r²SCAN predicts that a nanosheet of In4TeSeS2 (+1% uniaxial strain in its plane, at right angles to a shortest lattice vector) has a transverse strain in the plane of -0.272 %.
PBE+D3 predicts that GeSi5C2 (Pmm2, #25) (+0.5% biaxial strain in the (001) plane) has a density of states within about 0.2 eV of the Fermi level of 0.071 states/eV per atom.
SevenNet-0 (machine-learned potential) gives FeCo2Mn (P4mm, #99) (remark: without LO-TO splitting) a top optical phonon of 341 cm-1.
r2SCAN+D3(BJ) predicts that Ga5AlN6 (R3, #146) (+1% uniaxial strain along [0001], other dimensions held) has a mean electron mass of 0.21 m_e.
r²SCAN gives lead tungstate (I4_1/amd, #141) a volume of 17 Å³/atom. As measured, PbWO4 (I41/a) has a volume of 15.04 Å³/atom (290 K, diffraction).
r2SCAN+D4 predicts that a sheet of BiSbSe3 (+2.25% biaxial strain in its plane) (remark: doubtful) has an electron affinity of 5.3 eV.
SevenNet-0+D3(BJ) (machine-learned potential) gives tetragonal perovskite barium titanate (-1.2% uniaxial strain along [001]) (remark: without LO-TO splitting) a top optical phonon of 529 cm-1. When unstrained BaTiO3 (P4mm) is measured, the highest zone-centre phonon is 515 cm⁻¹ (single crystal, Raman).
WC gives HfZr2TiSi4 (Pm, #6) a density of states within about 0.2 eV of the Fermi level of 0.284 states/eV per atom.
revPBE predicts that a sheet of WMoS4 has a theoretical band gap of 1.8 eV.
HSE06@PBE gives a nanosheet of Sn2SeS3 an electron affinity of 5.1 eV.
SCAN predicts that CoBC (P-6m2) has a density of states within about 0.2 eV of the Fermi level of 0.325 states/eV per atom, a mean Fermi velocity of 3.442 10⁵ m/s, a spin polarisation near the Fermi level of -74.60 % and a largest spin moment on one atom of 1.768 μB.
HSE06@PBE gives nordenskiöldine (CaB2SnO6) (at 6 GPa) a theoretical band gap of 6.2 eV.
WC gives La2FeAlO6 (P4/mmm, #123) (remark: doubtful) a net moment of 0.3 μB/atom.
PBEsol gives B3 aluminum antimonide (+2% biaxial strain in the (111) plane) a volume of 30 Å³/atom. In the lab, unstrained AlSb (F-43m) shows a volume of 28.86 Å³/atom (diffraction).
PBE+D3(BJ) gives W4SeS7 (Cm, #8) (remark: doubtful) a mean electron mass of 0.49 m_e.
HSE06@PBE gives BaSrZrSnO6 (F-43m, #216) a theoretical smallest direct gap of 6.167 eV.
HSE06@PBE predicts that hexagonal cadmium telluride (-2% biaxial strain in the (0001) plane) has a theoretical band gap of 1.3 eV. As measured, CdTe (P63mc) has a band gap of 1.47 eV (film, UV-Vis absorption).
PBEsol gives Ge2ZrSiO6 (Pmm2, #25) a volume of 12 Å³/atom.
HSE06@PBE gives Ba2CdB6O12 (R-3) (on the lattice of Ba2MgB6O12) a theoretical smallest direct gap of 6.759 eV.
r²SCAN predicts that CoAuAg2 (Pmm2, #25) (spins ferromagnetic) has a net moment of 0.5 μB/atom.
PBE predicts that MgFeO2 (R-3m, #166) (+1% uniaxial strain along [1-100]) has a density of states within about 0.2 eV of the Fermi level of 0.445 states/eV per atom, a mean Fermi velocity of 1.946 10⁵ m/s, a spin polarisation near the Fermi level of -100 %, a largest spin moment on one atom of 3.500 μB, an energy relative to the unstrained cell of 0.591 meV/atom and a uniaxial stress, positive in tension of 2.124 GPa.
rSCAN gives CeRu2Si2 (I4/mmm, #139) (-3% biaxial strain in the (100) plane) a density of states within about 0.2 eV of the Fermi level of 0.918 states/eV per atom, a spin polarisation near the Fermi level of 13.17 % and a largest spin moment on one atom of 0.130 μB.
PBE gives vacancy-ordered double perovskite rubidium hexachlorotellurate (Fm-3m, #225) (-3.6% biaxial strain in the (001) plane, other dimensions held) a mean electron mass of 0.59 m_e.
PBE predicts that Be2NiZnAl2 (Pm) has a density of 4.080 g/cm³, a mean distance to the nearest neighbour of 2.281 Å, a lattice constant a of 5.603 Å, a lattice constant b of 4.866 Å, a lattice constant c of 6.417 Å and a β of the conventional cell of 114.2 °.
PBEsol gives palladium monogermanide (F-43m, #216) (remark: doubtful: it includes the strain energy of another functional's geometry) an energy relative to the Pnma structure of 541.1 meV/atom.
PBE gives a nanosheet of HgBiSeS2 an ionization energy of 5.0 eV.
r²SCAN predicts that In2AlAs3 (P3m1) (on the lattice of In2AlSb3) (remark: without LO-TO splitting) has a top optical phonon of 291 cm-1.
PBE predicts that EuZn2CSe (P3m1, #156) has an energy of formation of -0.3 eV/atom.
r2SCAN+rVV10 predicts that brannerite-type cadmium metavanadate (+3% biaxial strain in the (010) plane, other dimensions held) has a hole mass (harmonic mean over directions) of 1.333 m_e.
MACE-MPA-0 (machine-learned potential) predicts that Pb3ZrNb2O9 (Pm) has an energy of formation of -2.2 eV/atom.
PBEsol gives Li2AgCl3 (Immm, #71) a static permittivity of 19.
PBEsol gives Cs2CuSbF6 (P4/mmm, #123) a lattice constant a of 4.375 Å, a lattice constant c of 10.13 Å, a density of 4.839 g/cm³, a mean distance to the nearest neighbour of 2.330 Å, a shortest distance from Cu to its first shell of neighbours of 2.187 Å and a longest distance from Cu to its first shell of neighbours of 2.187 Å.